Calculated properties

1. orthorhombic dicobalt nitride (Pnnm): MS-PBEl average volume per atom 9 A^3/atom; vs lab value: volume 9.52 Å³/atom (diffraction)
2. Mg5S3SeTe (Imm2): CAM-B3LYP average volume per atom 25 A^3/atom
3. cubic BST 50/50 (Fm-3m): r2SCAN+D3(BJ)-ATM average volume per atom 12 A^3/atom
4. rhombohedral MgSe2 (R-3m), biaxial ε_∥ = +2.4%, (0001) plane: SCAN average volume per atom 25 A^3/atom
5. tetragonal SrSn2Bi (P4/mmm): LAK average volume per atom 32 A^3/atom
6. monoclinic Sc2CuAgSe4 (Cm), at 6 GPa: PBEsol average volume per atom 19 A^3/atom
7. BaHfBi2 (R-3m), +2% biaxial strain in the (0001) plane: MS-PBEl average volume per atom 35 A^3/atom
8. tetragonal NiCu2 (I4/mmm), [110] axis strained uniaxially by -0.8%: optPBE-vdW average volume per atom 12 A^3/atom
9. BaLaIr2Ge6 (Amm2): MACE-MPA-0 (machine-learned potential) average volume per atom 21 A^3/atom
10. tetragonal BaAlCuAs2 (I-4m2): r2SCAN+SOC average volume per atom 22 A^3/atom
11. cubic ZrAuIn (F-43m): SCAN average volume per atom 22 A^3/atom
12. monoclinic Sr2CdSn3 (Cm): r²SCAN average volume per atom 30 A^3/atom
13. cubic MgRh2Si (Fm-3m): PET-OMAD-S (machine-learned potential) average volume per atom 13 A^3/atom
14. CaAgCuSi2 (F222): PBEsol average volume per atom 17 A^3/atom
15. tetragonal Hf2PdCu2 (I4/mmm): PBEsol average volume per atom 16 A^3/atom
16. triclinic Ag2Al2Se2TeS (P1): MACE-MPA-0 (machine-learned potential) average volume per atom 26 A^3/atom